Calculations on a free-standing 2D crystal of AsP$_{3}$ with r²SCAN (remark: doubtful) yield an E$_{vac}$ − E$_{VBM}$ of 6.0 eV.
Calculations on the (101) surface of NaAlPo2 (I4/mcm) (8.0 Å film) with mBEEF yield an E$_{vac}$ − E$_{VBM}$ of 5.1 eV.
With rev-vdW-DF2, we obtain for a PbSn$_{2}$Se$_{2}$Te(11$\bar{2}$0) slab (P3m1) (6.5 Å film) an E$_{vac}$ − E$_{VBM}$ of 4.7 eV.
With SG4, we obtain for a CsRbH$_{2}$Cl$_{4}$(1 0 0) slab (I422) (7.2 Å film) an E$_{vac}$ − E$_{VBM}$ of 6.9 eV.
With WC, we obtain for an Ag$_{2}$TlAsS$_{4}$(0 1 0) slab (I222) (10.1 Å film) an E$_{vac}$ − E$_{VBM}$ of 5.2 eV.
With SOGGA, we obtain for an InGaPSb(1 0 0) slab (Pmm2) (10.5 Å film) an E$_{vac}$ − E$_{VBM}$ of 4.4 eV.
With PBEsol, we obtain for a BaSnS$_{3}$(0 1 0) slab (Pnma) (7.9 Å film) an E$_{vac}$ − E$_{VBM}$ of 5.3 eV.
Calculations on a RbAgHgSe$_{2}$(0 1 0) slab (C2/m) (6.6 Å film) with HSEsol yield an E$_{vac}$ − E$_{VBM}$ of 4.8 eV.
Calculations on the (1 0 0) surface of TlSbF$_{6}$ (thallium(I) hexafluoroantimonate) (C2/m) (3.8 Å film) with HSE12s yield an E$_{vac}$ − E$_{VBM}$ of 9.6 eV.
With HISS, we obtain for a cubic potassium fluorogermanate(1 1 0) slab (5.8 Å film) an E$_{vac}$ − E$_{VBM}$ of 11.1 eV.
With v2-sregTM, we obtain for a sheet of GeS (P63mc) (2 layers) (remark: doubtful) an E$_{vac}$ − E$_{VBM}$ of 6.4 eV. Experiment gives GeS (orthorhombic (GeS-type, Pnma)) an ionisation energy of 5.7 eV (photoemission).
Calculations on a Pb$_{3}$SeTe$_{2}$(1 1 0) slab (P4/nmm) (9.6 Å film) with r2SCAN+rVV10 yield an E$_{vac}$ − E$_{VBM}$ of 4.6 eV.